Ba₂Ta₂O₇ in Imma by r²SCAN => a-axis lattice constant 7.653 Å, b lattice parameter 10.71 Å, cell length c 7.978 Å, theoretical density 7.606 g/cm^3, average nearest-neighbor distance 2.084 Å, shortest bond length from Ta to its first coordination sphere 1.938 Å
TiRuO3 in R3c, -2% biaxial strain in the (0001) plane by r²SCAN => a-axis lattice constant 4.782 Å, cell length c 15.32 Å, theoretical density 6.467 g/cm^3, average nearest-neighbor distance 1.961 Å, shortest bond length from O to its first coordination sphere 1.942 Å, longest O bond length in the first coordination shell 2.102 Å
BaPbZr2O6 in Cm, -0.75% biaxial strain in the (100) plane by GGA-PBEsol => a-axis lattice constant 5.986 Å, b lattice parameter 5.837 Å, cell length c 8.266 Å, theoretical density 7.163 g/cm^3, average nearest-neighbor distance 2.155 Å, shortest bond length from Zr to its first coordination sphere 2.035 Å
InGaAl₂Se₆ in R3, +2% uniaxial strain along [11-20] by GGA-PBEsol => a-axis lattice constant 6.536 Å, cell length c 17.53 Å, theoretical density 5.398 g/cm^3, average nearest-neighbor distance 2.547 Å, shortest bond length from Se to its first coordination sphere 2.524 Å, longest Se bond length in the first coordination shell 2.851 Å
ordered SnS₁.₅Se₀.₅ in Cm, -0.75% biaxial strain in the (100) plane by PBE+D3(BJ) => a-axis lattice constant 13.43 Å, b lattice parameter 3.688 Å, cell length c 6.374 Å, theoretical density 4.927 g/cm^3, average nearest-neighbor distance 2.599 Å, shortest bond length from Se to its first coordination sphere 2.687 Å
PbSnS2 in Pmm2 by GGA-PBE => a-axis lattice constant 4.182 Å, b lattice parameter 5.928 Å, cell length c 4.262 Å, theoretical density 6.130 g/cm^3, average nearest-neighbor distance 2.858 Å; vs experiment: PbSnS2 (teallite, Pnma): density = 6.4 g/cm³
HfTiNi₂Sn₂ in Pmn2₁, +3% biaxial strain in the (100) plane by GGA-PBE => a-axis lattice constant 4.182 Å, b lattice parameter 8.789 Å, cell length c 6.230 Å, theoretical density 8.429 g/cm^3, average nearest-neighbor distance 2.611 Å, shortest bond length from Hf to its first coordination sphere 2.619 Å
TaNbO₅ in Pmc2₁ by GGA-PBEsol => a-axis lattice constant 3.558 Å, b lattice parameter 11.98 Å, cell length c 5.680 Å, theoretical density 4.853 g/cm^3, average nearest-neighbor distance 1.855 Å
Hf₄CN₃ in Pmmm by GGA-PBE => a-axis lattice constant 3.234 Å, b lattice parameter 4.550 Å, cell length c 6.463 Å, theoretical density 13.41 g/cm^3, average nearest-neighbor distance 2.268 Å, shortest bond length from Hf to its first coordination sphere 2.265 Å
WMo2N3 in C2/m by GGA-PBE => a-axis lattice constant 12.47 Å, b lattice parameter 2.858 Å, cell length c 7.574 Å, theoretical density 11.41 g/cm^3, average nearest-neighbor distance 2.176 Å, conventional-cell β 115.8 deg
MgCd4Se5 in I-4m2, -1% uniaxial strain along [110] by GGA-PBEsol => a-axis lattice constant 4.281 Å, cell length c 30.29 Å, theoretical density 5.198 g/cm^3, average nearest-neighbor distance 2.616 Å, shortest bond length from Cd to its first coordination sphere 2.634 Å, longest Cd bond length in the first coordination shell 2.637 Å
BaSrZr2S6 in P-6m2, at 2 GPa by GGA-PBE => a-axis lattice constant 6.744 Å, cell length c 6.163 Å, theoretical density 4.103 g/cm^3, average nearest-neighbor distance 2.712 Å, shortest bond length from S to its first coordination sphere 2.547 Å, longest S bond length in the first coordination shell 2.548 Å
WCrO₆ in P4/mmm, -3% biaxial strain in the (001) plane by r²SCAN => a-axis lattice constant 5.073 Å, cell length c 3.769 Å, theoretical density 5.680 g/cm^3, average nearest-neighbor distance 1.789 Å, shortest bond length from W to its first coordination sphere 1.848 Å, longest W bond length in the first coordination shell 1.884 Å
ordered MnHg₀.₅Cd₀.₅ in Fm-3m, +1.2% uniaxial strain along [111] by GGA-PBE => a-axis lattice constant 6.604 Å, theoretical density 9.754 g/cm^3, average nearest-neighbor distance 2.851 Å, shortest bond length from Mn to its first coordination sphere 2.850 Å, longest Mn bond length in the first coordination shell 2.887 Å, mean transverse strain ε_trans -0.204 %
Lu2Co3Ga9 in Cmcm by GGA-PBE => a-axis lattice constant 12.67 Å, b lattice parameter 7.343 Å, cell length c 9.343 Å
CdSnO₃ in C2/m by GGA-PBEsol => a-axis lattice constant 13.89 Å, b lattice parameter 3.277 Å, cell length c 6.295 Å, theoretical density 6.712 g/cm^3, average nearest-neighbor distance 2.043 Å, conventional-cell β 105.4 deg; vs experiment: CdSnO3 (perovskite type, Pnma): density = 7.615 g/cm³ (X-ray cell volume)
TaWS₄ in P-6m2 by PBE+D3(BJ) => a-axis lattice constant 3.228 Å, cell length c 12.03 Å, theoretical density 7.543 g/cm^3, average nearest-neighbor distance 2.436 Å, shortest bond length from W to its first coordination sphere 2.422 Å, longest W bond length in the first coordination shell 2.422 Å
Rb₂MnF₆ in Fm-3m, -0.8% biaxial strain in the (111) plane by GGA-PBEsol => a-axis lattice constant 8.437 Å, theoretical density 3.760 g/cm^3, average nearest-neighbor distance 2.079 Å, shortest bond length from Mn to its first coordination sphere 1.821 Å, longest Mn bond length in the first coordination shell 1.821 Å, relative change in the (111) interplanar spacing 0.643 %; vs experiment: unstrained Rb2MnF6 (Fm-3m): a = 8.43 Å (diffraction); unstrained Rb2MnF6 (cubic, K2PtCl6 type, Fm-3m): density = 3.7 g/cm³ (flotation)
elpasolite K₂LiFeF₆ in Fm-3m by PBE+U => a-axis lattice constant 8.144 Å
W3MoS8 in Imm2, -2% biaxial strain in the (010) plane by PBE+D3(BJ) => a-axis lattice constant 3.090 Å, b lattice parameter 24.39 Å, cell length c 5.351 Å, theoretical density 7.444 g/cm^3, average nearest-neighbor distance 2.393 Å, shortest bond length from Mo to its first coordination sphere 2.388 Å
15R-SiC in R3m, +0.5% uniaxial strain along [0001] by GGA-PBEsol => a-axis lattice constant 3.079 Å, cell length c 37.99 Å, theoretical density 3.203 g/cm^3, average nearest-neighbor distance 1.887 Å, shortest bond length from Si to its first coordination sphere 1.886 Å, longest Si bond length in the first coordination shell 1.902 Å; vs experiment: unstrained SiC (15R, R3m): a = 3.079 Å, density = 3.21 g/cm³
SnBr4 in P21/c by r²SCAN+D3(BJ) => a-axis lattice constant 10.29 Å, b lattice parameter 6.943 Å, cell length c 10.40 Å, theoretical density 4.005 g/cm^3, average nearest-neighbor distance 2.455 Å, conventional-cell β 102.0 deg; vs experiment: a = 10.59, b = 7.1, c = 10.66 Å (diffraction, on the paper's own axes), density = 3.7 g/cm³ (298 K)
YCo₃ in R-3m, -2.4% biaxial strain in the (0001) plane by GGA-PBEsol => a-axis lattice constant 4.769 Å, cell length c 24.52 Å, theoretical density 8.222 g/cm^3, average nearest-neighbor distance 2.493 Å, shortest bond length from Y to its first coordination sphere 2.754 Å, longest Y bond length in the first coordination shell 3.413 Å; vs experiment: unstrained YCo3 (PuNi3 type, R-3m): a = 5.004, c = 24.36 Å (powder, Debye-Scherrer X-ray diffraction)
NbNi3 in Pmmn, -0.75% biaxial strain in the (001) plane by GGA-PBEsol => a-axis lattice constant 4.163 Å, b lattice parameter 5.005 Å, cell length c 4.524 Å, theoretical density 9.478 g/cm^3, average nearest-neighbor distance 2.492 Å, shortest bond length from Ni to its first coordination sphere 2.487 Å; vs experiment: NbNi3 (Pmmn): a = 4.25, b = 5.11, c = 4.54 Å (diffraction, on the paper's own axes)